{"compound": "CuFeSc2O5", "space_group": "Pmma", "method": "r2SCAN+U", "average volume per atom [Å³/atom]": 12.0}
{"compound": "CoIn2Te4", "space_group": "P3m1", "method": "r2SCAN+rVV10", "average volume per atom [Å³/atom]": 31.5}
{"compound": "InAlSe₂", "space_group": "I4/mcm", "method": "optB86b-vdW", "average volume per atom [Å³/atom]": 25.4}
{"compound": "CuTeCl", "space_group": "Ibca", "method": "optB86b-vdW", "average volume per atom [Å³/atom]": 25.0}
{"compound": "Hf2VAu", "space_group": "R-3m", "method": "r2SCAN", "average volume per atom [Å³/atom]": 19.0}
{"compound": "FeCo2Pt3", "space_group": "Cmmm", "method": "r2SCAN", "average volume per atom [Å³/atom]": 13.6}
{"compound": "Ta₂MoN", "space_group": "Amm2", "method": "r2SCAN", "average volume per atom [Å³/atom]": 13.9}
{"compound": "Sc₂ZrTe₅", "space_group": "P1", "system": "no spin", "method": "r2SCAN+rVV10", "average volume per atom [Å³/atom]": 30.7}
{"compound": "NiAs-type NiTe", "expt.": "volume = 18.15 Å³/atom (diffraction)", "method": "r2SCAN+rVV10", "average volume per atom [Å³/atom]": 18.0}
{"compound": "Sc₃N", "space_group": "P6₃/mmc", "method": "r2SCAN", "average volume per atom [Å³/atom]": 18.0}
{"compound": "Ca4GeSi4O14·5H2O", "space_group": "P1", "method": "r2SCAN+rVV10", "average volume per atom [Å³/atom]": 9.7}
{"compound": "InHfSbS₅", "space_group": "Pnma", "method": "r2SCAN+rVV10", "average volume per atom [Å³/atom]": 23.8}